Simulation summary

PbLaZnNbO6 (space group R3)
functional: r2SCAN0
calculated minimum direct band gap: 5.497 eV

BaGa2Se2Te2 (space group Cccm)
functional: hybrid DFT (HSE06)
calculated minimum direct band gap: 1.951 eV
orientationally averaged effective hole mass (harmonic average): 0.629 m_0
shear modulus (VRH average): 14.27 GPa
polycrystalline Young's modulus (Hill): 35.88 GPa
Poisson's ratio (Voigt–Reuss–Hill average): 0.258
isotropic aggregate VP: 2.970 km/s

Cs3RhF6 (space group C2/m), -1% uniaxial strain along [010]
functional: B3PW91
calculated minimum direct band gap: 4.817 eV

ordered Zn0.5Hg0.5S0.5Se0.5 (space group P3m1), -4.5% biaxial strain in the (10-10) plane
functional: LDA (VWN)
remark: doubtful: the gap is so narrow that the bands may be crossed or inverted
calculated minimum direct band gap: 0.048 eV

BaCuSeF (space group P4/nmm)
functional: DFT (PBEsol)
calculated minimum direct band gap: 1.345 eV
observed: band gap = 3.0 eV (P4/nmm, 298 K, bulk, undoped)

CdSiP2 (space group I-42d), +1.5% biaxial strain in the (001) plane, other dimensions held
functional: hybrid DFT (HSE06)
calculated minimum direct band gap: 2.003 eV
orientationally averaged effective hole mass (harmonic average): 0.290 m_0
strain energy: 5.405 meV/atom
average in-plane stress (tensile positive): 2.629 GPa
observed: unstrained CdSiP2 (I-42d): smallest direct gap = 2.65 eV (298 K); unstrained CdSiP2 (chalcopyrite, I-42d): hole mass = 0.7 m_e

Mg2SnS4 (space group I-42m)
functional: hybrid DFT (HSE06)
calculated minimum direct band gap: 3.692 eV
shear modulus (VRH average): 14.19 GPa
polycrystalline Young's modulus (Hill): 36.86 GPa
elastic stiffness constant C11: 40.54 GPa
elastic stiffness constant C12: 20.77 GPa
elastic stiffness constant C13: 28.17 GPa
observed: Mg2SnS4 (orthorhombic, Pnma): band gap = 2.05 eV (approximate)

Se (space group P3_121)
functional: DFT (LDA)
calculated minimum direct band gap: 0.243 eV
observed: smallest direct gap = 1.95 eV (at an unstated temperature)

ordered CsPbI0.75Cl2.25 (space group Pm), +2% biaxial strain in the (100) plane
functional: M05-2X
calculated minimum direct band gap: 5.963 eV

ordered Al0.5Ga1.5Si2O7 (space group P1)
functional: HSE12s
calculated minimum direct band gap: 6.558 eV

Cu2ZnSnS4 (space group I-4), at 4 GPa
functional: r2SCAN0
calculated minimum direct band gap: 2.486 eV

Be2Mg3Se2Te3 (space group R3m), -1% biaxial strain in the (0001) plane
functional: B3LYP
calculated minimum direct band gap: 2.701 eV

RhC6N6H3 (space group P-31m)
functional: GLLB-SC
calculated minimum direct band gap: 7.559 eV

CuAg3Hg2Si2S8 (space group P1), at 0.5 GPa
functional: evGW0@r2SCAN
calculated minimum direct band gap: 1.366 eV

tetragonal BaTiO3
functional: DFT (PBEsol)
calculated minimum direct band gap: 2.166 eV
observed: smallest direct gap = 3.13 eV (tetragonal, single crystal, 298 K, from k^2 extrapolation, optical absorption edge)

ordered Mg0.4Cd0.2Zn0.4S (space group I-4m2)
functional: DFT (PBEsol)
calculated minimum direct band gap: 2.185 eV

NaBiAg2Cl6 (space group R3), at 6 GPa
functional: GW (G₀W₀@HSE06)
calculated minimum direct band gap: 5.171 eV

MgSnSi2O7 (space group C2), on the lattice of MgTiSi2O7
functional: hybrid DFT (HSE06)
calculated minimum direct band gap: 5.935 eV
median of the optical transition energies: 14.13 eV

C11H17NO3 (space group P1), at 4 GPa
functional: DD-RSH-CAM
calculated minimum direct band gap: 7.497 eV

Bi3SbSeTe5 (space group R3m), +1% biaxial strain in the (0001) plane
functional: mBEEF
calculated minimum direct band gap: 0.463 eV

Cs2Mg2KTlTe4 (space group Cm), +4.5% shear strain between [100] and [010]
functional: hybrid DFT (HSE06)
calculated minimum direct band gap: 2.534 eV
orientationally averaged effective hole mass (harmonic average): 0.733 m_0
strain energy: 3.129 meV/atom
shear stress component: 0.517 GPa

C12H4F4Cl2Se2 (space group P-1), -1.5% uniaxial strain along [010], other dimensions held
functional: rVV10
calculated minimum direct band gap: 1.458 eV

PbTe (space group P6_3/mmc), +1% uniaxial strain along [0001]
functional: PBEsol0
calculated minimum direct band gap: 1.080 eV
median of the optical transition energies: 3.238 eV
observed: unstrained PbTe (rocksalt, Fm-3m): smallest direct gap = 0.32 eV (300 K, direct)

NaLiZnTe2 (space group P3m1), -1.5% biaxial strain in the (0001) plane
functional: DFT (PBEsol)
calculated minimum direct band gap: 0.941 eV

MgWN2 (space group P6_3/mmc)
functional: MS2
calculated minimum direct band gap: 1.849 eV

Ca2MgMoO6 (space group C2/m)
functional: PBE0
calculated minimum direct band gap: 4.482 eV
median of the optical transition energies: 9.805 eV

monoclinic AgCNS, -0.5% biaxial strain in the (100) plane
functional: LC-ωPBE
calculated minimum direct band gap: 8.869 eV

ordered Cd0.5Zn0.5Se0.875Te0.125 (space group Pmm2), +4.5% shear strain between [001] and [100]
functional: mBJ
calculated minimum direct band gap: 1.897 eV

MgAgAlTe3 (space group Cm)
functional: hybrid DFT (HSE06)
calculated minimum direct band gap: 1.643 eV

Tl2YBiS4 (space group P2/m), on the lattice of K2YBiS4
functional: DFT (PBEsol)
calculated minimum direct band gap: 1.171 eV

SnFI (space group Pnma)
functional: hybrid DFT (HSE06)
calculated minimum direct band gap: 3.141 eV
orientationally averaged effective hole mass (harmonic average): 0.956 m_0

Ca3Ga3Si2SbO14 (space group P321), +3% biaxial strain in the (0001) plane, other dimensions held
functional: DFT (PBEsol)
calculated minimum direct band gap: 3.403 eV